Formula  Symmetry  Case  Functional  Remark  Result  expt.
AlSb  F-43m  -  DFT-PBE  doubtful  CBM effective mass 0.08 m_0  electron mass 0.39 m_e (zincblende, X minimum)
C  Fd-3m, #227  -  DFT-PBEsol  -  mean atomic volume 5.6 Å^3/atom  volume 5.67 Å³/atom (323 K, diffraction)
Rb4BrF3  Pm-3m, #221  -  revPBE  -  CBM effective mass 0.48 m_0  -
Al2PAs  P-4m2, #115  +2% isotropic strain within the (001) plane  PBEsol on HSE06 bands with spin–orbit coupling  -  electron mobility (directional average, 300 K) 495.6 cm²/Vs; average electron mobility μe parallel to the strain plane at 300 K 463.3 cm²/Vs; μe at 300 K (⊥ strained plane) 560.2 cm²/Vs; isotropically averaged hole mobility (T = 300 K) 256.4 cm²/Vs; average hole drift mobility in the plane of strain at 300 K 212.6 cm²/Vs; hole mobility perpendicular to the strained plane at 300 K 344.0 cm²/Vs  -
beta-SiC  -  -  GW (G0W0@PBE)  -  calculated bandgap 2.22 eV  band gap 2.23 eV (3C, 298 K, indirect)
TiNbMo2  P2/m, #10  -  MACE-MPA-0 (machine-learned potential)  -  lowest Γ-point phonon frequency excluding acoustic modes (imaginary reported as negative) 163.2 cm⁻¹  -
TaW2Nb  F-43m  on the lattice of TaW2Mo  DFT (r2SCAN)  doubtful  intrinsic resistivity at 300 K 6.2 micro-ohm cm  -
AlN  -  +4.5% isotropic strain within the (0001) plane  DFT (r2SCAN)  -  reciprocal of the direction-averaged inverse hole effective mass 0.644 m_0; elastic strain energy 57.47 meV per atom; ⟨σ∥⟩ (tension positive) 18.26 GPa  -